Simulation summary

| crystal | symmetry | case | functional | remark | result | experiment |
|---|---|---|---|---|---|---|
| BaAu | Fm-3m | - | r2SCAN | - | average volume per atom 36.8 Å^3/atom | BaAu (Pnma): volume = 32.83 Å³/atom (diffraction) |
| TiCrPt6 | P63/mmc | - | r2SCAN | - | formation energy from the elements -0.62 eV/atom | - |
| Co2PtSn | I-4m2 | - | r2SCAN | - | D_calc 12.34 g cm⁻³; ΔE vs. competing phases 266 meV atom⁻¹; crystal binding energy relative to isolated atoms 4.64 eV/atom; Fermi-level density of states 0.44 per eV per atom | - |
| HgGe2Bi2 | P-3m1 | - | r2SCAN+rVV10 | - | D_calc 8.91 g cm⁻³; ΔE vs. competing phases 66 meV atom⁻¹; crystal binding energy relative to isolated atoms 2.73 eV/atom; Fermi-level density of states 0.23 per eV per atom | - |
| Cu29MgO24(AsO4)4 | P-1 | - | r2SCAN | - | bulk modulus 148 GPa | - |
| manganese(II) titanate-II(11-20) | - | - | r2SCAN+U | - | E_surf 1.31 J m-2 | - |
| nickel cobalt molybdenum sulfide NiCoMoS4 | P-4m2 | - | r2SCAN+rVV10 | - | site magnetic moment (max.) 0.86 μB; saturation magnetisation μ_0M_s 0.00 T; magnitude of the spin polarisation P at the Fermi energy 18 % | - |
| NiTh5BN3 | Amm2 | - | the learned potential PET-OMATPES, at its own relaxed structure and not DFT's | - | equilibrium volume predicted by a machine-learned interatomic potential 18.44 Å^3/atom; formation energy from a machine learning potential at its own optimized geometries -1.117 eV/atom; MLIP energy above competing phases (MLIP-relaxed structures) 93 meV atom⁻¹ | - |
| indium tin arsenide In3Sn2As3 | R3m | start: HSE06 | G0W0@HSE06 with spin-orbit coupling | - | energy margin of the class assignment at the G0W0 level 0.25 eV | - |
| CoNi intermetallic | P-3m1 | j: 0.0, double counting: fixed, bands: pbesol, kelvin: 600 | PBEsol+DMFT at 600 K with J = 0 eV and a fixed double counting | - | magnetic-ion share of the DMFT DOS at the gap edge where that share is smaller (0 if gapless or if a wide band sets the gap) 0.00 % | - |
| calcium metasilicate (CaSiO3) | Imma | - | HSE06 | - | computed smallest direct gap 5.99 eV | - |
| sodium tetrahydrogallate (NaGaH4) | I4_1/a | (101)-oriented surface | r2SCAN | - | E_surf 0.19 J m-2 | - |
| dihafnium silicide (Hf2Si) | I4/mcm | - | r2SCAN | - | D_calc 11.50 g cm⁻³; crystal binding energy relative to isolated atoms 6.59 eV/atom; Fermi-level density of states 0.384 per eV per atom | density = 11.7 g/cm³ (tetragonal, calculated from lattice constants) |
| tungsten aluminum silicide W2Al4Si | C2/m | (10-1)-oriented surface | r2SCAN | - | E_vac − EF 3.75 eV | - |
| hafnium molybdenum oxide HfMoO4 | P-4m2 | - | r2SCAN+U | the magnetic order is undecided | net magnetization 0.33 μB per atom | - |
| strontium manganese ruthenium oxide SrMnRuO5 | C2 | - | r2SCAN | - | site magnetic moment (max.) 3.03 μB; saturation magnetisation μ_0M_s 0.00 T; lowest energy among non-FM spin configurations, referenced to FM -137 meV per magnetic atom | - |
| barium magnesium oxide Ba3MgO4 | P4/nmm | - | r2SCAN | - | D_calc 5.70 g cm⁻³; ΔE vs. competing phases 18 meV atom⁻¹; crystal binding energy relative to isolated atoms 5.19 eV/atom | - |
| K3TiTe3 | Cmce | - | a test of r2SCAN+rVV10's magnetic order (no splitting calculated) | not an altermagnet | average altermagnetic spin splitting (HSE06) 0.000 eV | - |
| Mg2VSe4F | Pnnm | - | r2SCAN+rVV10 | - | D_calc 3.62 g cm⁻³; ΔE vs. competing phases 237 meV atom⁻¹; crystal binding energy relative to isolated atoms 3.90 eV/atom | - |
| NiFe5B16N16S6 | C2 | - | r2SCAN | - | D_calc 2.73 g cm⁻³; ΔE vs. competing phases 21 meV atom⁻¹; crystal binding energy relative to isolated atoms 6.16 eV/atom; Fermi-level density of states 0.06 per eV per atom | - |
| Ru3AlSn4 intermetallic | P-4n2 | nonmagnetic calculation | r2SCAN+rVV10 | - | average volume per atom 17.9 Å^3/atom | - |
| cesium iron oxide CsFeO2 | Ima2 | - | r2SCAN+U | - | average volume per atom 18.6 Å^3/atom | - |
| CaNiN | P42/mmc | double counting: fixed, bands: r2scan, kelvin: 600 | r2SCAN+DMFT at 600 K with no U on the anions and a fixed double counting | - | magnetic-ion share of the DMFT DOS at the gap edge where that share is smaller (0 if gapless or if a wide band sets the gap) 0.00 % | - |
| magnesium vanadium oxide MgVO3 | Imma | double counting: following, bands: r2scan, kelvin: 600 | r2SCAN+DMFT at 600 K with no U on the anions, paramagnetic | - | Eg (DMFT, paramagnetic) 1.2 eV; largest persistent on-site moment along one axis in the paramagnetic DMFT solution 1.01 μB; highest DMFT-calculated instantaneous local moment along the quantization axis 1.65 μB | - |